PBEsol+D3(BJ) run on CaSO4 [F-43m], +1% uniaxial strain along [111] (remark: doubtful) finished: direction-averaged hole mass mh (harmonic mean) = 3.528 m₀
PET-OMAD-S (machine-learned potential) run on TiN, with the lattice vectors of InN finished: Voigt–Reuss–Hill shear modulus = 59.33 GPa, Hill Young's modulus EH = 132.9 GPa, C11 = 79.79 GPa, C12 = 47.51 GPa, C44 = 130.3 GPa, Poisson's ratio νH in the Hill approximation = 0.120; vs experimental value: unstrained TiN (NaCl type, Fm-3m): Young's modulus 390 GPa; unstrained TiN (cubic, Fm-3m): shear modulus 192 GPa, Poisson's ratio 0.19
DFT (LDA) run on monoclinic Ru₂CuNi [P2/m, monoclinic], at 5 gigapascals finished: calculated electronic band gap = 0.0 eV
DFT (LDA) run on trigonal Pb₂Si₆C₇Ge [P3m1, trigonal], (0001) plane strained biaxially by -2.4% finished: density of states within about 0.4 eV of the Fermi energy = 0.137 states/eV per atom, strain energy = 19.51 meV/atom, average of the two in-plane principal stresses (tension taken as positive) = -9.485 GPa
PET-OMat-S (machine-learned potential) run on PtPdCo4 [R-3m] finished: lowest optical-branch frequency at the BZ center (negative for an imaginary mode) = -76.91 1/cm
DFT-r2SCAN run on cubic YVO₃ [Pm3̄m, cubic] (remark: doubtful) finished: net magnetization = 0.4 μB/atom
MACE-MPA-0 (machine-learned potential) run on tetragonal Sr₂MnCoO₆ [P4/mmm, tetragonal], (100) plane strained biaxially by -1.6% finished: strain energy = 3.187 meV/atom, average of the two in-plane principal stresses (tension taken as positive) = -2.814 GPa
DFT-PBEsol run on α-quartz GeO2 [P3221], +1.5% uniaxial strain along [1-100] finished: average electron effective mass = 0.40 m₀
DFT-r2SCAN run on hexagonal NbCo₂ [P6₃/mmc, hexagonal] (remark: doubtful: it includes the strain energy of another functional's geometry) finished: ΔEf = -0.1 eV/atom; vs experimental value: NbCo2 (Fd-3m): formation enthalpy -13.7 kcal/mol, or -0.198 eV/atom (298 K)
DFT-PBEsol run on rhombohedral Nb₄CN₃ [R3̄m, rhombohedral], [0001]–[11̄00] shear strain: +3% finished: density of states within about 0.2 eV of the Fermi energy = 0.418 states/eV per atom, strain energy = 6.095 meV/atom, shear stress τ = 5.936 GPa
SevenNet-0 (machine-learned potential) run on orthorhombic Pb₂ZrTiO₆ [Pmm2, orthorhombic], initial structure: Pm finished: ΔEf = -2.4 eV/atom
DFT-HSE06 run on cubic Sr₂GaNbO₆ [Fm3̄m, cubic] finished: calculated min. direct gap = 4.910 eV; vs experimental value: Sr2GaNbO6 (I4/m): band gap 3.8 eV (powder, diffuse reflectance)
DFT-PBE run on V3WNi2C [Fd-3m] finished: highest spin magnetic moment among all atomic sites = 0.000 μB
PET-OMAD-S+D3(BJ) (machine-learned potential) run on ε-InSe [P6̄m2, hexagonal], (0001) plane strained biaxially by -1% finished: strain energy = 1.376 meV/atom, average of the two in-plane principal stresses (tension taken as positive) = -0.840 GPa
DFT-PBE run on trigonal In₂PSb [P3m1, trigonal] finished: lowest optical-branch frequency at the BZ center (negative for an imaginary mode) = 32.00 1/cm
DFT-PBEsol run on Mg3ZnO4 [R-3m], -0.75% biaxial strain in the (10-10) plane finished: calculated electronic band gap = 3.4 eV
DFT-PBEsol run on BaCaTi2O6 [I-42m], +1.2% biaxial strain in the (100) plane finished: unit-cell edge length c = 7.965 Å, density ρ = 5.086 g/cm³, average nearest-neighbor distance ⟨dNN⟩ = 2.097 Å, smallest first-neighbour distance of oxygen = 1.964 Å, first-shell O bond distance (max.) = 1.992 Å, strain along the (100) plane normal = -0.789 %
DFT-PBEsol run on hexagonal Fe₂SbTe [P6̄m2, hexagonal], uniaxial strain ∥ [0001]: -1.6% finished: calculated electronic band gap = 0.0 eV
DFT-PBEsol run on Rb2NaInF6 [Fm-3m] finished: average electron effective mass = 0.55 m₀
DFT-r2SCAN run on bixbyite In2O3 [Ia-3], -3% biaxial strain in the (001) plane finished: average electron effective mass = 0.21 m₀; vs experimental value: unstrained In2O3 (cubic, Ia-3): electron mass 0.3 m_e
CHGNet 0.3.0 (machine-learned potential) run on trigonal Ga₂Al₂N₃As [P3m1, trigonal], uniaxial strain ∥ [112̄0]: -1% finished: volume per atom = 13 Å3/atom
PBE+D3(BJ) run on CdI2-type HfSe₂, (0001) plane strained biaxially by +1.5% finished: unit-cell parameter a = 3.771 Å, unit-cell edge length c = 6.030 Å, density ρ = 7.523 g/cm³, average nearest-neighbor distance ⟨dNN⟩ = 2.680 Å, smallest first-neighbour distance of hafnium = 2.680 Å, first-shell Hf bond distance (max.) = 2.680 Å; vs experimental value: unstrained HfSe2 (C6, P-3m1): a = 3.733, c = 6.146 Å; unstrained HfSe2 (P-3m1): density 7.46 g/cm³
DFT-PBEsol run on hexagonal Na₆SiS [P6̄m2, hexagonal] finished: density of states within about 0.2 eV of the Fermi energy = 0.268 states/eV per atom
PET-OMAD-S (machine-learned potential) run on hexagonal SrIn₂ [P6₃/mmc, hexagonal], uniaxial strain ∥ [11̄00]: +2% finished: volume per atom = 29 Å3/atom